{"formula": "CuCo₃Ti₄", "sg": "No. 47", "xc": "EAM (force field)", "bulk modulus [GPa]": 125}
{"formula": "In₂NiRh", "sg": "No. 225", "xc": "mBEEF", "formation energy [eV per atom]": -0.3}
{"formula": "In₂SeS", "sg": "No. 160", "xc": "GGA-PBEsol", "bulk modulus [GPa]": 44}
{"formula": "γ-TaNO", "case": "-2.4% (100) biaxial strain", "xc": "r²SCAN", "lattice constant a [Å]": 13.28, "lattice constant b [Å]": 3.765, "lattice constant c [Å]": 6.561, "density [g/cm³]": 8.882, "mean distance to the nearest neighbour [Å]": 1.927, "shortest distance from N to its first shell of neighbours [Å]": 1.927, "experimental value": "TaNO (C2/m): a = 12.931, b = 3.874, c = 6.698 Å (powder X-ray diffraction, on the paper's own axes)"}